{"formula": "orthorhombic ZrPt6Ag", "sg": "Cmmm, No. 65", "case": "P4/mmm order", "xc": "DFT (PBEsol)", "cell volume per atom [Å³ per atom]": 16}
{"formula": "cubic Au2SnSb", "sg": "Fd-3m, No. 227", "xc": "DFT (LDA)", "remark": "doubtful: the k-mesh, or the interpolation on it, may be too coarse", "density of states N(E) averaged over approximately E_F ± 0.4 eV [states/eV per atom]": 0.417}
{"formula": "Hf2CoSi2", "sg": "C2/m", "xc": "DFT (r2SCAN)", "formation energy from the elements [eV per atom]": -0.8}
{"formula": "orthorhombic ScNbO4 (scandium orthoniobate)", "sg": "Cmmm, No. 65", "case": "-1.6% uniaxial strain along [100]", "xc": "DFT (PBEsol)", "maximum first-shell bond length around oxygen [Å]": 2.139, "mean transverse normal strain [%]": 0.252}
{"formula": "rhombohedral Hg2BiSbO6", "sg": "R-3, No. 148", "xc": "PET-OMat-S (machine-learned potential)", "shear modulus (VRH average) [GPa]": 47.68, "Hill-averaged Young's modulus [GPa]": 126.3, "second-order elastic constant C11 [GPa]": 231.0, "second-order elastic constant C12 [GPa]": 119.0, "second-order elastic constant C13 [GPa]": 92.60, "second-order elastic constant C33 [GPa]": 112.8}
{"formula": "trigonal Ti5Ru3Ga2", "sg": "P3m1, No. 156", "xc": "DFT (r2SCAN)", "calculated density [g/cm3]": 7.282, "average distance from each atom to its closest neighbor [Å]": 2.629, "a-axis lattice constant [Å]": 2.936, "c [Å]": 20.83, "average distance from the Ru site to its 12 nearest neighbors [Å]": 2.770}
{"formula": "hexagonal CHBr3", "sg": "P6_3, No. 173", "case": "at 3 GPa", "xc": "r2SCAN+D3(BJ)", "calculated E_g [eV]": 3.7}
{"formula": "1T-palladium diselenide", "case": "started as C2/m", "xc": "HSE06+D3(BJ)", "cell volume per atom [Å³ per atom]": 19, "experimental value": "PdSe2 (Pbca): volume 21.20 Å³/atom (diffraction)"}
{"formula": "TiSnPtS6", "sg": "P-31c", "xc": "rev-vdW-DF2", "cell volume per atom [Å³ per atom]": 21}
{"formula": "tetragonal K2ZnCl2Br2", "sg": "I4/mmm, No. 139", "case": "on the lattice of K2CdCl2Br2", "xc": "vdW-DF-cx", "effective mass of electrons [m_e]": 0.49}
{"formula": "trigonal CS2 (carbon disulphide)", "sg": "P-3m1, No. 164", "xc": "rVV10", "formation energy from the elements [eV per atom]": 1.3}
{"formula": "trigonal SnCd3STe3", "sg": "P3m1, No. 156", "xc": "hybrid DFT (HSE06)", "calculated E_g [eV]": 0.5}
{"formula": "tetragonal HfIr5Sn4", "sg": "P4/mmm, No. 123", "case": "on the lattice of HfIr5Al4", "xc": "DFT (PBEsol)", "density of states N(E) averaged over approximately E_F ± 0.2 eV [states/eV per atom]": 0.805}
{"formula": "MgCd3Te4", "sg": "I-42m", "case": "+1.5% biaxial strain in the (110) plane", "xc": "TASK", "calculated E_g [eV]": 2.3}
{"formula": "Sb3AsP12", "sg": "R3m", "xc": "rev-vdW-DF2", "formation energy from the elements [eV per atom]": 0.2}
{"formula": "rhombohedral BiBr3 (bismuth tribromide)", "sg": "R-3, No. 148", "xc": "HSE06+D3", "B_0 [GPa]": 8}